Simulation summary

[r2SCAN, Reuss's bound at 300 K] cubic Mn₃Co₂₀B₆ (No. 225): bulk modulus (Reuss bound) at 300 K calculated with r²SCAN = 194.7 GPa
[r2SCAN, Reuss's bound at 300 K] double perovskite barium manganese tungstate (No. 225): bulk modulus (Reuss bound) at 300 K calculated with r²SCAN = 129.6 GPa
[r2SCAN, Reuss's bound at 300 K] Ba4Si23 (Pm-3n): bulk modulus (Reuss bound) at 300 K calculated with r²SCAN = 75.9 GPa; vs lab value: bulk modulus = 67 GPa (Type I clathrate, finite strain F-f fit, ethanol-methanol pressure medium, high-pressure neutron diffraction)
[r2SCAN, Reuss's bound at 300 K] Sc2Ni3 (Cmce): bulk modulus (Reuss bound) at 300 K calculated with r²SCAN = 123.3 GPa
[r2SCAN, Reuss's bound at 300 K] Ti4InC2 (Cmcm): bulk modulus (Reuss bound) at 300 K calculated with r²SCAN = 156.6 GPa
[r2SCAN, Reuss's bound at 300 K] LuScO2 (R-3m): bulk modulus (Reuss bound) at 300 K calculated with r²SCAN = 123.3 GPa
[r2SCAN, Reuss's bound at 300 K] cubic Nb₃Pd (No. 223): bulk modulus (Reuss bound) at 300 K calculated with r²SCAN = 190.5 GPa
[r2SCAN, Reuss's bound at 300 K] CrF3 (R-3c): bulk modulus (Reuss bound) at 300 K calculated with r²SCAN = 29.7 GPa; vs lab value: bulk modulus = 29.2 GPa (high-pressure neutron powder diffraction)